Simulation summary

compound & experiment & method & cell parameter a [Å] & density [g cm⁻³] & average nearest-neighbor distance [Å] \\
\hline
lacunar spinel Mo$_{4}$GaSe$_{8}$ & a = 10.178 Å (300 K, diffraction) & GGA-PBE & 10.29 & 6.621 & 2.465 \\